DFT results

Pb3CdTe4 (C2/m); PBEsol; mean atomic volume 31.8 A^3/atom
HfSnO4 (P2_1/c); PBE; mean atomic volume 12.7 A^3/atom
AlInGa2Sb4 (P3m1), 2 + 2 superlattice; MACE-MPA-0 (machine-learned potential); mean atomic volume 31.3 A^3/atom
TiGaAl2Sb2As2 (P-4m2), 2/2 SL; PBE; mean atomic volume 27.1 A^3/atom
W2S3Se (P3m1); PBE+D3(BJ); mean atomic volume 18.0 A^3/atom
ordered Ga0.5Al0.5As0.5P0.5 (R3m), 4/4 SL; PET-MAD-S 1.6 (machine-learned potential); mean atomic volume 21.6 A^3/atom
cubic Sr2ZnMoO6; PET-OMAD-S+D3(BJ) (machine-learned potential); mean atomic volume 12.1 A^3/atom; vs expt.: Sr2ZnMoO6 (I4/m): volume 12.46 Å³/atom (diffraction)
TaNbTiCN2 (Pm), 1/1 SL; r²SCAN; mean atomic volume 11.3 A^3/atom
ordered Mg0.25Cd0.25Zn0.5S0.75Te0.25 (Pmm2), 3/3 SL; PBE; mean atomic volume 24.5 A^3/atom
GaN (P6_3/mmc); PBEsol (remark: doubtful: it relaxed to a cell whose proportions differ from the given one's by over 8%); mean atomic volume 11.4 A^3/atom; vs expt.: GaN (P63mc): volume 11.52 Å³/atom (diffraction)
Mg3In3Si2 (Pm); PBE; mean atomic volume 22.9 A^3/atom
InGaSbBi (R3m), 4 + 4 superlattice; PET-MAD-S 1.6 (machine-learned potential); mean atomic volume 33.6 A^3/atom
InGaNAs (Pm), 1/1 SL; LDA; mean atomic volume 18.6 A^3/atom
fcc Ni; PBEsol; mean atomic volume 10.4 A^3/atom; vs expt.: volume 10.94 Å³/atom (293 K, diffraction)
Ga2NAs (P3m1); LAK; mean atomic volume 17.5 A^3/atom
hexagonal InGaO3 (P6_3/mmc); MACE-MPA-0 (machine-learned potential); mean atomic volume 12.0 A^3/atom; vs expt.: volume 11.42 Å³/atom (diffraction)